Benchmark for LiNdGe2 (Pnma)

Volume: calculated: DFT-r2SCAN 20.66 Å³/atom | lab: 20.35 Å³/atom (200 K, diffraction)